crystal	symmetry	case	method	remark	result	measured
wurtzite SeZn	-	-	PBEsol	without LO-TO splitting	highest optical phonon frequency at Γ 213 cm^-1	SeZn (zincblende, F-43m): highest zone-centre phonon 207 cm⁻¹ (Raman scattering)
rhombohedral AlO4TlZn	R3m	-	r2SCAN	-	atomic volume 11.7 Å3/atom	-
Ni2In-type FeGeNi	-	(11-20) plane strained biaxially by +2.4%	PBE	-	net spin moment 0.81 μB per atom	-
O3-CoNaO2	-	-	GW (G₀W₀@PBEsol)	-	theoretical lowest direct bandgap 1.802 eV	-